Computed values

tetragonal ZrH2, under an applied pressure of 15 GPa by PET-OMAD-S (machine-learned potential) → C44 39.44 GPa, ν_VRH 0.395, polycrystalline P-wave velocity 6.142 km/s, polycrystalline transverse sound velocity 2.556 km/s, elastic Debye temperature θ_D 428.2 K
AlN, under an applied pressure of 10 GPa by HSE06@PBE → calculated minimum vertical band gap 5.973 eV [measured: AlN (P63mc) at ambient pressure: band gap = 6.02 eV (298 K, direct)]
ordered Sc0.5Al0.5N (R-3m) by PBE → conduction-band effective mass 0.37 mₑ
NaTlO2 (R-3m), -3% biaxial strain in the (0001) plane, other dimensions held by PBE0@PBE → calculated energy band gap 2.65 eV
CsYTe2 (R-3m) by PBEsol → C13 19.73 GPa, C33 56.96 GPa, C44 20.68 GPa, ν_VRH 0.256, polycrystalline P-wave velocity 3.169 km/s, polycrystalline transverse sound velocity 1.816 km/s
RbAgBr2 (P4/mmm) by PBE → average volume per atom 33.8 Å³ per atom
β′-TiNi2Al by PBEsol → average volume per atom 12.4 Å³ per atom
cubic ReO3 (Pm-3m), at 10 GPa by SevenNet-0 (machine-learned potential) → average volume per atom 13.1 Å³ per atom [measured: ReO3 (Pm-3m) at ambient pressure: volume = 13.02 Å³/atom (diffraction)]
TaCo2Al (P4/mmm) by PBEsol → average volume per atom 12.5 Å³ per atom
ZnSe, -1.6% uniaxial strain parallel to [001] by HSE06@PBE → calculated minimum vertical band gap 2.353 eV [measured: unstrained ZnSe (zincblende, F-43m): band gap = 2.71 eV (300 K)]
cubic NbC, uniaxial ε_[110] = +2.4%, ε_⊥ = 0 by r²SCAN → electronic density of states near the Fermi level (within about 0.2 eV) 0.367 states/eV per atom, mean Fermi speed 8.160 10⁵ m/s, free-carrier plasma energy averaged over all directions 7.519 eV, ⟨ρλ⟩ (orientational average) 7.265 10⁻¹⁶ Ω m², E(ε) − E(0) 11.37 meV per atom, σ_uniaxial (tensile > 0) 13.16 GPa
NiAl (R-3m), with the lattice vectors of AgAl by LDA → calculated energy band gap 0.00 eV [measured: unstrained NiAl (CsCl structure, Pm-3m): band gap = 0 eV (metallic, no gap)]
BP (P63/mmc) by PBE+D3 → average volume per atom 10.1 Å³ per atom [measured: BP (F-43m): volume = 11.68 Å³/atom (diffraction)]
hexagonal diamond Si (P63/mmc), -3% biaxial strain in the (10-10) plane by PBEsol → bulk modulus B_0 110 GPa [measured: unstrained Si (diamond, Fd-3m): bulk modulus = 99 GPa]
tetragonal CsO2 (I4/mmm) by PBEsol → theoretical density 4.102 g/cm³, average nearest-neighbour interatomic distance 1.860 Å, cell parameter a 4.323 Å, c-axis length 7.143 Å, ⟨d_NN⟩ (Cs site, 10-fold coordination) 3.084 Å [measured: density = 3.8 g/cm³ (tetragonal), a = 6.29 Å (CaC2 type, larger face-centred tetragonal cell)]
rock-salt PbSe (Fm-3m), +1.5% biaxial strain in the (001) plane by r²SCAN → average volume per atom 30.2 Å³ per atom [measured: unstrained PbSe (Fm-3m): volume = 28.45 Å³/atom (120 K, diffraction)]
AlB2-type HfB2 (P6/mmm), -2.4% uniaxial strain parallel to [0001] by r²SCAN → average volume per atom 9.7 Å³ per atom [measured: unstrained HfB2 (P6/mmm): volume = 9.90 Å³/atom (diffraction)]
HgS (P63mc) by PBEsol → C44 13.28 GPa, ν_VRH 0.380, polycrystalline P-wave velocity 3.270 km/s, polycrystalline transverse sound velocity 1.441 km/s, elastic Debye temperature θ_D 164.5 K [measured: HgS (cinnabar, P3121): longitudinal speed of sound = 2.4 km/s, transverse speed of sound = 1.27 km/s; HgS (phase not stated): Debye temperature = 152 K (calorimetric, extrapolated to 0 K)]
SrAlGeH (P3m1) by PBEsol on HSE06 bands with spin–orbit coupling → directionally averaged electron mobility at 300 K 180.0 cm2/V·s, electron mobility perpendicular to the c axis at 300 K 242.8 cm2/V·s, electron mobility along the c axis at 300 K 54.38 cm2/V·s, directionally averaged hole mobility at 300 K 229.9 cm2/V·s, basal-plane hole mobility at 300 K 264.6 cm2/V·s, hole mobility μ_h along [001] at 300 K 160.6 cm2/V·s
CsCl-type MgAg, under an applied pressure of 10 GPa by PET-OMAD-S (machine-learned potential) → polycrystalline P-wave velocity 4.930 km/s, polycrystalline transverse sound velocity 2.428 km/s, elastic Debye temperature θ_D 323.7 K
TaNbMoC2 (R3m) by LDA → enthalpy of formation -0.51 eV atom⁻¹
In2AlP3 (P-3m1) by LDA → average volume per atom 18.4 Å³ per atom
Tc (Fm-3m) by rev-vdW-DF2 → electronic density of states near the Fermi level (within about 0.2 eV) 1.108 states/eV per atom, mean Fermi speed 6.934 10⁵ m/s, G_VRH 143.7 GPa, Young's modulus (Voigt–Reuss–Hill average) 373.3 GPa, C11 451.7 GPa, C12 238.0 GPa [measured: Tc (hcp, P63/mmc): shear modulus = 123 GPa (polycrystal, 298 K), Young's modulus = 322 GPa]
MgGeN2 (R-3m) by GLLB-SC → conduction-band effective mass 0.45 mₑ
Zn2AuGe (F-43m) by PET-OMat-S (machine-learned potential) → enthalpy of formation 0.08 eV atom⁻¹
diamond (C), under an applied pressure of 3 GPa by r²SCAN → average volume per atom 5.6 Å³ per atom [measured: C (Fd-3m) at ambient pressure: volume = 5.67 Å³/atom (283 K, diffraction)]
InBPSb (P3m1) by PBEsol → average volume per atom 21.4 Å³ per atom
Cs2GeCl6 (Fm-3m) by HSE06 → calculated energy band gap 3.57 eV
B1 SrO, +0.5% equibiaxial strain in (111) by PBEsol+D3 → directional harmonic mean hole mass ⟨1/m_h*⟩⁻¹ 0.795 mₑ, E(ε) − E(0) 0.491 meV per atom, average in-plane stress (tensile positive) 0.948 GPa
A15 V3Si (Pm-3n) by PBEsol → ν_VRH 0.406, polycrystalline P-wave velocity 6.659 km/s, polycrystalline transverse sound velocity 2.651 km/s, elastic Debye temperature θ_D 384.5 K [measured: Poisson's ratio = 0.298, longitudinal speed of sound = 7.116 km/s (ultrasonic), transverse speed of sound = 3.82 km/s (by ultrasound), Debye temperature = 330 K]
ordered HgSe0.25S0.75 (P-43m) by PET-OMAD-S (machine-learned potential) → polycrystalline transverse sound velocity 1.336 km/s, elastic Debye temperature θ_D 151.3 K
α-Ti, under an applied pressure of 3 GPa by MEAM (force field) (remark: without LO-TO splitting) → maximum zone-center phonon frequency (no LO-TO splitting) 269 cm⁻¹